According to PBEsol, cubic IrLaSi (P213, #198) has a density of states N(E) averaged over approximately EF ± 0.4 eV of 0.404 states/eV per atom.
At the SCAN level, Ti4TaAl5 (P4/mmm) shows an E_form of -0.42 eV per atom.
At the OFR2 level, orthorhombic RhHfP (Pnma, #62) shows a theoretical energy gap of 0.00 eV.
At the r2SCAN level, zircon-type hafnium(IV) silicate (+1% uniaxial deformation along [001]) shows a cell volume per atom of 10.7 Å3/atom. Experimentally, unstrained HfSiO4 (I41/amd) has a volume of 10.73 Å³/atom (diffraction).
At the N12 level, trigonal BiZn2CdSb (P-3m1, #164) shows a density of states N(E) averaged over approximately EF ± 0.2 eV of 0.341 states/eV per atom.
According to MACE-MPA-0 (machine-learned potential), hexagonal gadolinium sesquioxide (P-3m1, #164) (+1.5% biaxial (10-10) strain at constant perpendicular cell length) has a strain-induced change in total energy of 5.733 meV per atom and a mean biaxial stress (tension positive) of 4.097 GPa.
According to SevenNet-l3i5+D3(BJ) (machine-learned potential), tetragonal HfKCs2OF5 (I4mm, #107) (remark: without LO-TO splitting) has a maximum zone-center phonon frequency (no LO-TO splitting) of 748 cm-1.
At the PET-OMat-S (machine-learned potential) level, rhombohedral ordered AlP0.125As0.625Sb0.25 (R3m, #160) ((11-20) plane strained biaxially by -0.5%) shows a cell volume per atom of 24.6 Å3/atom.
According to PBEsol, Ni5Ag3In4 (P3m1) (+4.5% uniaxial strain along [11-20]) has a cell volume per atom of 15.2 Å3/atom.
At the LDA level, CsMg4SbBi2 (P4/mmm) (remark: without LO-TO splitting) shows a maximum zone-center phonon frequency (no LO-TO splitting) of 271 cm-1.
According to SevenNet-l3i5 (machine-learned potential), orthorhombic ordered Sr0.5Ca0.5Y2O4 (Amm2, #38) has an E_form of -3.30 eV per atom.
According to HSE06, tetragonal GaRh2YGe (P4/nmm, #129) has a theoretical energy gap of 0.00 eV.
At the PET-MAD-S 1.6 (machine-learned potential) level, orthorhombic Zr3CdO (Cmcm, #63) shows a Voigt–Reuss–Hill shear modulus of 57.10 GPa, a polycrystalline Young's modulus (Hill) of 147.9 GPa, a ν_VRH of 0.295, a longitudinal sound velocity vl (polycrystalline) of 5.178 km/s, a S-wave velocity of the polycrystalline material of 2.791 km/s and an elastic Debye temperature θD of 352.6 K.
At the HSE06 level, orthorhombic CuAg2PS4 (Aem2, #39) shows a theoretical energy gap of 2.34 eV.
At the PBEsol level, monoclinic Hg3AsI3 (Pm, #6) (remark: without LO-TO splitting) shows a maximum zone-center phonon frequency (no LO-TO splitting) of 218 cm-1.
At the r2SCAN level, cubic FeKO3 (Pm-3m, #221) (at the lattice parameters of KOsO3) shows a maximum local spin moment of 3.081 μ_B, a longitudinal sound velocity vl (polycrystalline) of 6.967 km/s, a S-wave velocity of the polycrystalline material of 4.401 km/s and an elastic Debye temperature θD of 635.0 K.
According to HSE06, Be2HgZnTeSe3 (Cm) (+0.8% biaxial strain in the (001) plane) has a theoretical Eg^dir of 1.468 eV.
According to PBEsol, pyrite-type platinum dinitride ((001) plane strained biaxially by -1.6%) (remark: doubtful) has a me* of 0.55 m_0.
According to HSE06, orthorhombic silver tetrathioarsenate (Ag3AsS4) (Pmn21, #31) ((100) plane strained biaxially by +1%) has a theoretical energy gap of 1.67 eV.
At the HSE06 level, Ba3CaPb2O8 (P-3m1) shows a ρ_calc of 6.365 g/cm3, a mean NN distance of 2.160 angstrom, an a of 6.215 angstrom, a unit-cell edge length c of 7.757 angstrom and a Pb-site bond length averaged over the 4 nearest neighbours of 2.032 angstrom.
At the PBEsol level, tetragonal Sn2Cu2Ce (I4/mmm, #139) shows a cell volume per atom of 20.5 Å3/atom.
According to MS-B86bl, PdNi4In (P-6m2) has a density of states N(E) averaged over approximately EF ± 0.2 eV of 1.087 states/eV per atom, a spin polarisation near the Fermi level of -55.56 % and a maximum local spin moment of 0.502 μ_B.
At the PET-OMat-S (machine-learned potential) level, W6Ru7 (R-3m) shows a bulk modulus of 282 GPa.
According to OFR2, TaNbMo8 (P4/m) has a density of states N(E) averaged over approximately EF ± 0.2 eV of 0.497 states/eV per atom.